* C6 Si5 Sn1 (space group R3): r2SCAN lattice parameter along the a axis 5.466 Å, lattice constant c 15.53 Å
* Pd$_3$AgS$_4$ (palladium silver sulfide) (space group P4$_2$/m), boron replacing sulfur, 1-in-16 replacement: r2SCAN lattice parameter along the a axis 6.629 Å, lattice constant c 6.607 Å, avg. dopant–NN distance (4 neighbors) 2.204 Å, relative change in mean atomic volume -0.944 %
* In5As3S3 (space group Pm), N substituting for S (2-fold site), 1 in 9: r2SCAN lattice parameter along the a axis 4.187 Å, cell length b 12.46 Å, lattice constant c 6.002 Å, avg. dopant–NN distance (2 neighbors) 2.084 Å, relative change in mean atomic volume -0.588 %
* Ga4 In2 S3 Te3, sheet: r2SCAN lattice parameter along the a axis 3.945 Å, cell length b 22.75 Å, thickness d from the bottommost to the topmost atom 5.564 Å
* cubic barium zirconium oxide, lutetium replacing barium, 1-in-8 replacement: r2SCAN lattice parameter along the a axis 4.193 Å, avg. dopant–NN distance (12 neighbors) 2.893 Å, relative change in mean atomic volume -0.843 %
* Ag2AlBSe4 (space group I-4): PBEsol lattice parameter along the a axis 5.759 Å, lattice constant c 10.27 Å, density 5.553 g/cm³, avg. NN distance r$_{NN}$ 2.247 Å, shortest interatomic distance 2.070 Å
* Fe-Pt compound Fe$_3$Pt (space group Pm$\bar{3}$n), palladium replacing platinum, 1-in-8 replacement: PBEsol lattice parameter along the a axis 4.654 Å, avg. dopant–NN distance (12 neighbors) 2.603 Å, relative change in mean atomic volume -0.110 %
* Hf$_2$TiNbSi$_8$ (hafnium titanium niobium silicide) (space group Pm): r2SCAN lattice parameter along the a axis 7.187 Å, cell length b 3.614 Å, lattice constant c 7.325 Å
* Sc2AlSi2 (space group P4/mbm), Cd substituting for Al, 1 in 6: r2SCAN lattice parameter along the a axis 6.627 Å, lattice constant c 3.991 Å, avg. dopant–NN distance (4 neighbors) 2.687 Å, relative change in mean atomic volume 1.130 %
* La2Zr2O7 (space group Fd-3m), Se substituting for O (next to 4 La), 1 in 28: r2SCAN lattice parameter along the a axis 11.00 Å, avg. dopant–NN distance (4 neighbors) 2.711 Å, relative change in mean atomic volume 5.351 %
* Ca2PtNi3 (space group R-3m): r2SCAN lattice parameter along the a axis 5.075 Å, lattice constant c 12.84 Å
* platinum(IV) selenide (space group R$\bar{3}$m): r2SCAN+rVV10 lattice parameter along the a axis 3.708 Å, lattice constant c 33.23 Å
* sodium orthothioborate (space group C2/c): r2SCAN lattice parameter along the a axis 11.74 Å, cell length b 6.625 Å, lattice constant c 8.339 Å [observed: a = 11.853, b = 6.664, c = 8.406 Å (on the paper's own axes)]
* Ru$_2$B$_3$ (ruthenium boride) (space group P6$_3$/mmc), sulfur replacing boron (6-fold site), 1-in-24 replacement: r2SCAN lattice parameter along the a axis 2.944 Å, lattice constant c 12.76 Å, avg. dopant–NN distance (6 neighbors) 2.257 Å, relative change in mean atomic volume 2.379 %
* Pt-In compound Pt$_7$In (space group Fm$\bar{3}$m): r2SCAN lattice parameter along the a axis 7.956 Å
* β-divanadium pentoxide (space group P2$_1$/m), lead replacing vanadium (4-fold site), 1-in-8 replacement: r2SCAN+D3(BJ) lattice parameter along the a axis 6.633 Å, cell length b 3.501 Å, lattice constant c 6.849 Å, avg. dopant–NN distance (4 neighbors) 2.107 Å, relative change in mean atomic volume 1.297 %
* Cu2 S2 Si1 Te2 Zn1 (space group Fmm2), arsenic replacing tellurium, 1-in-8 replacement: r2SCAN lattice parameter along the a axis 7.694 Å, cell length b 8.019 Å, lattice constant c 11.22 Å, avg. dopant–NN distance (4 neighbors) 2.349 Å, relative change in mean atomic volume -1.766 %
* Fe-Ir compound FeIr$_5$ (space group P4/mmm), aluminum replacing iron, 1-in-8 replacement: PBEsol lattice parameter along the a axis 2.699 Å, lattice constant c 11.21 Å, avg. dopant–NN distance (12 neighbors) 2.656 Å, relative change in mean atomic volume 0.393 %
* KNa$_2$ScBr$_6$ (potassium sodium scandium bromide) (space group R3): HSE06 lattice parameter along the a axis 7.446 Å, lattice constant c 20.28 Å
* Zr$_3$Sb$_4$ (zirconium antimonide) (space group I4/mmm): r2SCAN lattice parameter along the a axis 3.857 Å, lattice constant c 22.43 Å
* Se5 Te3 Ti2 Zr2 (space group P1), bismuth replacing tellurium (site 2 of 3), 1-in-9 replacement: rVV10 lattice parameter along the a axis 6.543 Å, cell length b 7.484 Å, lattice constant c 7.481 Å, avg. dopant–NN distance (3 neighbors) 3.134 Å, relative change in mean atomic volume -0.050 %
* Rh-Ga compound RhGa$_4$ (space group P$\bar{4}$2$_1$c): r2SCAN lattice parameter along the a axis 4.950 Å, lattice constant c 6.558 Å, density 7.889 g/cm³, avg. NN distance r$_{NN}$ 2.538 Å, shortest interatomic distance 2.538 Å
* Ba$_4$ScBi$_3$O$_{12}$ (barium scandium bismuth oxide) (space group Im$\bar{3}$m): r2SCAN lattice parameter along the a axis 8.571 Å
* Mg2HgZn2Se5 (space group I-4m2): r2SCAN lattice parameter along the a axis 4.142 Å, lattice constant c 29.62 Å